{"compound": "monoclinic BiI3", "space_group": "C2/m", "method": "r2SCAN+D4", "V/N [Å^3/atom]": 44.1, "measured": "BiI3 (R-3): volume 42.23 Å³/atom (diffraction)"}
{"compound": "rhombohedral ScB2C", "space_group": "R-3m", "method": "DFT-r2SCAN", "V/N [Å^3/atom]": 9.9}
{"compound": "orthorhombic Li3PO4", "space_group": "Pnma", "method": "DFT-r2SCAN", "V/N [Å^3/atom]": 9.8, "measured": "volume 9.89 Å³/atom (diffraction)"}
{"compound": "delafossite AgCoO2", "space_group": "R-3m", "method": "r2SCAN+U", "V/N [Å^3/atom]": 10.9}
{"compound": "Ti3CdN", "space_group": "Pm-3m", "method": "DFT-r2SCAN", "V/N [Å^3/atom]": 14.5}
{"compound": "PdSeS", "space_group": "Pca21", "method": "r2SCAN+rVV10", "V/N [Å^3/atom]": 20.5}
{"compound": "tetragonal Mn3GeS4", "space_group": "I4/mmm", "method": "r2SCAN+rVV10", "V/N [Å^3/atom]": 17.6}
{"compound": "tetragonal LuOBr", "space_group": "P4/nmm", "method": "vdW-DF3-opt2", "V/N [Å^3/atom]": 19.5, "measured": "volume 19.73 Å³/atom (293 K, diffraction)"}